DFT results

| Crystal | Symmetry | observed | Functional | Volume [Å³ per atom] |
|---|---|---|---|---|
| SrPd5 | F-43m, No. 216 | SrPd5 (P6/mmm): volume 18.66 Å³/atom (diffraction) | HISS | 18 |